Computed values

When wurtzite InP (space group P63mc) is calculated with r2SCAN+D3(BJ), the volume is 25.3 Å3/atom. In the lab, InP (F-43m) shows a volume of 25.41 Å³/atom (diffraction).
We ran DFT (LDA) on α-gallia (ε_[1-100] = +0.75%, uniaxial) and found that its effective mass of electrons is 0.23 m₀. In the lab, Ga2O3 (alpha (corundum, rhombohedral), R-3c) shows an electron mass of 0.316 m_e (film, along c, infrared ellipsometry).
When monoclinic BaB2S4 (space group Cc, monoclinic) (under biaxial strain of +1.2% in the (100) plane) is calculated with DFT-PBEsol (remark: doubtful), the hole effective mass (harmonic mean over directions) is 2.145 m₀.
When monoclinic Ni2AgCuSn4 (space group P2/m, monoclinic) is calculated with DFT-PBEsol, the mass density is 8.610 g/cm³, the average nearest-neighbour interatomic distance is 2.575 Å, the unit-cell parameter a is 5.206 Å, the unit-cell parameter b is 4.020 Å, the c-axis lattice parameter is 7.037 Å and the lattice angle β of the conventional cell is 90.20 degrees.
When Os (space group P63/mmc) (at 2 GPa) is calculated with DFT-PBEsol, the near-Fermi-level density of states (DOS, window half-width ≈ 0.2 eV) is 0.566 states/eV per atom and the average Fermi velocity is 8.061 10⁵ m/s.
We ran DFT-PBEsol on monoclinic AlGaAs2 (space group Cm, monoclinic) and found that its average of the 4 shortest interatomic distances from the Al site is 2.458 Å.
We ran r2SCAN+rVV10 on trigonal Pb4HgSnS6 (space group P-3m1, trigonal) and found that its formation energy from the elements is -0.59 eV per atom.
We ran DFT-PBEsol on orthorhombic InGaSeTe (space group Fmmm, orthorhombic) and found that its longest center-to-vertex distance in the Ga coordination polyhedron is 2.644 Å.
We ran DFT-PBE on Fe7Co (space group P2/m) (+1.6% biaxial strain in the (100) plane) and found that its magnetic moment per atom is 2.33 Bohr magnetons per atom.
We ran DFT-PBEsol on orthorhombic LiPdCu (space group Imma, orthorhombic) and found that its formation energy from the elements is -0.16 eV per atom.
When orthorhombic PtPd3Ni2Si3 (space group Amm2, orthorhombic) is calculated with PET-OMAD-S (machine-learned potential), the volume is 13.0 Å3/atom.
When hexagonal dinickel germanide (space group P6_3/mmc, hexagonal) (ε_[0001] = +2%, uniaxial) is calculated with DFT (r2SCAN), the near-Fermi-level density of states (DOS, window half-width ≈ 0.2 eV) is 0.585 states/eV per atom.